Q: What does r2SCANh give for Mg<sub>7</sub>Zn<sub>16</sub>GeS<sub>24</sub> (Pm, #6)?
A: The computed energy band gap is 2.59 eV.

Task: estimate the r²SCAN result for the (103) facet of LaPt<sub>5</sub>Ge<sub>2</sub> (Immm, #71).
Answer: electron work function 4.36 eV

Task: estimate the GGA-PBEsol result for the (112) facet of ZrCoGa<sub>5</sub> (P4/mmm, #123) (spin-restricted).
Answer: electron work function 4.56 eV

Q: What does r²SCAN give for cadmium metastannate (Pnma, #62)?
A: The shear modulus μ is 83 GPa and the Young's modulus is 216 GPa.

Q: What does r2SCAN+rVV10 give for Sb<sub>2</sub>AsSe (Cm, #8)?
A: The shear modulus μ is 15 GPa and the Young's modulus is 40 GPa.

Task: estimate the r2SCAN+rVV10 result for the (10-11) facet of Pd<sub>15</sub>P<sub>2</sub> (R-3, #148).
Answer: surface energy 1.89 J m⁻²

Task: estimate the r²SCAN result for the (01-12) facet of Ta<sub>4</sub>W<sub>2</sub>Mo<sub>3</sub> (P-3m1, #164).
Answer: surface energy 3.21 J m⁻²

Task: estimate the r²SCAN result for Ni3PtSi4 (P21/m).
Answer: equilibrium crystal shape (ECS) elongation 1.08, particle flatness (Wulff model) 1.11, Wulff area fraction of the main facet family 17.6 %, mean surface energy of the equilibrium morphology 1.66 J m⁻², formation energy at a particle size of 5 nm -0.358 eV atom⁻¹ and sphericity of the Wulff shape 0.94

Task: estimate the GGA-PBEsol result for Zr<sub>4</sub>Co<sub>2</sub>In<sub>5</sub> (P2/m, #10).
Answer: shear modulus μ 59 GPa and Young's modulus 148 GPa

Task: estimate the GGA-PBEsol result for Ti<sub>4</sub>Zn<sub>2</sub>O (C2/m, #12).
Answer: bulk modulus B<sub>0</sub> 145 GPa

Task: estimate the r2SCAN+rVV10 result for TbRhSb (Pnma).
Answer: calculated density 10.12 g/cc, formation energy ΔE<sub>cp</sub> relative to the most competing phases -58 meV per atom and density of states at the Fermi level 0.47 per eV per atom

Task: estimate the r2SCAN+rVV10 result for digallium pentatelluride (C2/m, #12).
Answer: enthalpy of formation -0.28 eV atom⁻¹

Task: estimate the r²SCAN result for Sr<sub>2</sub>Co<sub>2</sub>O<sub>5</sub> (Cc, #9).
Answer: volume per atom 13.3 Å^3/atom
When Sr2Co2O5 (Ima2) is measured, the volume is 13.36 Å³/atom (diffraction).

Q: What does G0W0@r2SCAN, with the vacuum from r2SCAN give for the (111) facet of distrontium titanate (Pbam, #55) (atoms: as cut)?
A: The G0W0 ionization potential is 6.54 eV and the EA (G0W0) is 1.81 eV.

Task: estimate the PBEsol, at the ground state's structure result for CaY2BeO5 (Pna21).
Answer: estimated depth of the Ce³⁺ 5d level below the conduction band edge 0.11 eV

Q: What does r2SCANh give for ZrBe16Ge7Si8P32 (I-4)?
A: The volume per atom is 17.2 Å^3/atom.